* rhombohedral NaNbO3 (space group R3c): r²SCAN mean atomic volume 12.0 A^3/atom; vs observed: volume = 11.93 Å³/atom (84 K, diffraction)
* rock-salt SnTe (space group Fm-3m), (001) surface plane, 15.7 Å thick layer: HSE ionization potential 4.10 eV
* CuCrSe2 (space group R3m), (11-20) surface plane, 5.5 Å thick layer: r²SCAN (remark: doubtful: it includes the strain energy of another functional's geometry) surface energy γ 0.61 J/m^2
* RbKZn2F6 (space group Fm-3m): GGA-PBE density 4.251 g/cm^3, mean nearest-neighbor separation 2.254 Å, a-axis length 8.325 Å, average bond length from K to its 12 closest atoms 2.943 Å, average bond length from Rb to its 12 closest atoms 2.943 Å
* NiAl (space group C2/m), (100) surface plane, 5.3 Å thick layer: SevenNet-0 (machine-learned potential) surface energy γ 1.94 J/m^2
* InAlO3 (space group P63/mmc), (10-10) surface plane, 8.5 Å thick layer: PET-OMAD-S (machine-learned potential) surface energy γ 1.07 J/m^2
* SiGeN2O (space group P21), (100) surface plane, 4.8 Å thick layer: DFT-LDA surface energy γ 1.87 J/m^2
* WVO4 (space group Cmmm): GGA-PBE a-axis length 6.641 Å, unit-cell parameter b 6.849 Å, unit cell dimension c 2.856 Å, density 7.638 g/cm^3, mean nearest-neighbor separation 1.965 Å, minimum interatomic distance 1.943 Å
* TiGeSi (space group C2/c), (001) surface plane, 8.7 Å thick layer: PET-OMAD-S (machine-learned potential) surface energy γ 1.79 J/m^2
* Sc4AlGaN6 (space group C2/m), (010) surface plane, 4.6 Å thick layer: r²SCAN surface energy γ 3.21 J/m^2
* zinc-blende FeN (space group F-43m), (110) surface, 16.2 Å film: r²SCAN (remark: doubtful) density of states N(E) averaged over approximately E_F ± 0.2 eV 0.533 states/eV per atom
* SnSi3CGe3 (space group Cm), (010) surface, 7.6 Å film: BLYP (remark: doubtful: it includes the strain energy of another functional's geometry) surface energy γ 0.82 J/m^2
* NaC (space group I41/acd), (110) surface, 11.8 Å film: GGA-PBE ionization potential 4.92 eV
* HfTi2N3 (space group P-3m1), V_Hf^0, 24-site supercell: GGA-PBE average outward movement of the atoms coordinating the defect site 0.071 Å, maximum change in position of a host atom 0.106 Å
* NaGdSSe (space group R3m), (11-20) surface, 8.1 Å film: GGA-PBEsol surface energy γ 0.78 J/m^2
* GaVC2 (space group P3m1), (11-20) surface plane, 6.7 Å thick layer: GGA-PBEsol density of states N(E) averaged over approximately E_F ± 0.2 eV 0.470 states/eV per atom
* corundum-type In2S3, (0001) surface plane, 5.9 Å thick layer: HSE06@PBE calculated energy band gap 2.28 eV; vs observed: bulk In2S3 (β, I41/amd): band gap = 2.0 eV (direct)
* SnO2 (space group P3221), (0001) surface plane, 10.4 Å thick layer: GGA-PBEsol conduction band minimum below the vacuum level 5.58 eV; vs observed: SnO2 (P42/mnm): electron affinity = 4.8 eV
* A15 Cr3Ge: optB88-vdW density of states N(E) averaged over approximately E_F ± 0.4 eV 0.801 states/eV per atom
* argutite (GeO2): GGA-PBEsol E_form -1.76 eV/atom; vs observed: formation enthalpy = -580.1 kJ/mol (298.15 K)
* HfTiO4 (space group P21212), Bi_Ti, 1 out of 4: GGA-PBE calculated largest energy gap near the Fermi level 1.618 eV, calculated electronic gap between occupied and empty levels 0.000 eV; vs observed: HfTiO4 (orthorhombic, Pbcn): optical gap = 3.42 eV (film, annealed, indirect allowed transition, XPS Hf:Ti 0.38:0.62, optical absorption)
* TaNbWRu9 (space group P3m1): PET-OMat-S (machine-learned potential) mixing energy relative to TaNb2Ru9 and TaW2Ru9 in the P-3m1 structure -2.679 meV/atom
* SrH2, (001) slab, ~14 Å thick, outermost H replaced by F: r²SCAN+D4 conduction band minimum below the vacuum level 0.75 eV
* PtNiGe2 (space group Pmn21): optB86b-vdW density of states N(E) averaged over approximately E_F ± 0.2 eV 0.300 states/eV per atom